Calculated properties

formula	symmetry	method	V(300 K) from r2SCAN with phonon contributions [Å³/atom]	experimental value
tetragonal Hf₃Ir₄Al	P4/mmm, tetragonal	r²SCAN, at 300 K with vibrations	16.48	-
LaSiBO₅ stillwellite	P3₁, trigonal	r²SCAN, at 300 K with vibrations	11.64	volume = 11.33 Å³/atom (diffraction)
rhombohedral MgHgO₂	R-3m, rhombohedral	r²SCAN, at 300 K with vibrations	13.52	-
WRe4Al4	I4/mmm	r²SCAN, at 300 K with vibrations	14.49	-
rhombohedral CaPtO₃	R-3, rhombohedral	r²SCAN, at 300 K with vibrations	12.86	CaPtO3 (Cmcm): volume = 11.40 Å³/atom (diffraction)
orthorhombic KC₄	Immm, orthorhombic	r²SCAN+rVV10, at 300 K with vibrations	19.45	-
monoclinic Ca₂Si₅N₈	Cc, monoclinic	r²SCAN, at 300 K with vibrations	12.11	-
orthorhombic W₄Al₃B₄	Immm, orthorhombic	r²SCAN+rVV10, at 300 K with vibrations	11.37	-
LaCuO2	P63/mmc	r²SCAN, at 300 K with vibrations	18.20	LaCuO2 (R-3m): volume = 18.10 Å³/atom (diffraction)
β-HfMo2O8	C2/c	r²SCAN, at 300 K with vibrations	13.03	-
orthorhombic BeGa₂O₄	Pnma, orthorhombic	r²SCAN, at 300 K with vibrations	9.12	-
trigonal NaSrMg	P3m1, trigonal	r²SCAN, at 300 K with vibrations	37.42	-